DFT results

rVV10 run on C6H3Cl2NO2 in P2_1/m, at 2 GPa finished: volume = 11.2 Å³ per atom; vs lab value: C6H3Cl2NO2 (P21/m) at ambient pressure: volume = 13.26 Å³/atom (293 K, diffraction)
DFT-PBEsol run on AgAuZnGeTe4 in I-4 finished: volume = 29.5 Å³ per atom
DFT-r2SCAN run on HfRh4In2Si in P4/mmm, -1% biaxial strain in the (001) plane finished: lattice constant a = 4.235 Å, lattice constant c = 6.926 Å, density = 11.34 g/cm³, mean distance to the nearest neighbour = 2.694 Å, shortest distance from Hf to its first shell of neighbours = 2.825 Å, longest distance from Hf to its first shell of neighbours = 2.994 Å
BEEF-vdW run on LaMg2Si2 in P-3m1 finished: elastic constant C33 = 82.61 GPa, elastic constant C44 = 31.66 GPa, Poisson's ratio (Hill average) = 0.285, longitudinal speed of sound in a polycrystal = 5.357 km/s, transverse speed of sound in a polycrystal = 2.938 km/s, elastic Debye temperature = 334.6 K
LAK run on hexagonal GeMn3 in P6_3/mmc, uniaxial [0001] strain of +1.5% finished: density of states within about 0.2 eV of the Fermi level = 0.678 states/eV per atom, spin polarisation near the Fermi level = -41.73 %, largest spin moment on one atom = 3.652 μB; vs lab value: unstrained GeMn3 (hexagonal, P63/mmc): ordered moment = 2 μB (for Mn, neutron diffraction)
DFT-HSE06 run on F6InSrV in P312, at the lattice parameters of CaInVF6 finished: calculated band gap = 3.31 eV
DFT-PBEsol run on CNaO5Pu in P6_3/mmc finished: lowest optical phonon at the zone centre (negative if imaginary) = -56.81 cm⁻¹
DFT-HSE06 run on MgN4SrTi2 in P4mm finished: density = 4.103 g/cm³, mean distance to the nearest neighbour = 1.983 Å, lattice constant a = 3.768 Å, lattice constant c = 7.516 Å, mean distance from the Mg site to its 5 nearest neighbours = 2.568 Å